crystal & symmetry & system & experiment & method & calculated max. energy gap near EF [eV] & calculated HOMO-LUMO gap [eV] \\
\hline
trigonal Al2InP2As & P3m1 & Cd substitutional on In, with 11.1% cadmium & - & LAK & 1.258 & 0.000 \\
rhombohedral magnesium zinc oxide MgZn4O5 & R-3m & neutral O monovacancy (site 1 of 3), periodic cell with 40 atoms & Mg0.2Zn0.8O (wurtzite, P63mc): band gap = 3.58 eV (film, 300 K, UV-Vis transmittance and reflectance) & HSEsol & 1.249 & 1.249 \\
monoclinic hafnium zirconium oxide HfZrO4 & Pc & Y substitutional on Zr, 1 out of 4 & - & PBE & 4.024 & 0.000 \\
tetragonal hafnium titanium oxide Hf3TiO8 & I-42m & - & - & HSE06 & 5.040 & 5.040 \\